LDA+SOC predicts that GeS<sub>2</sub> (germanium disulfide) (space group P4<sub>2</sub>/nmc, No. 137) has an atomic volume of 21 Å³ per atom. When GeS2 (I-42d) is measured, the volume is 22.88 Å³/atom (diffraction).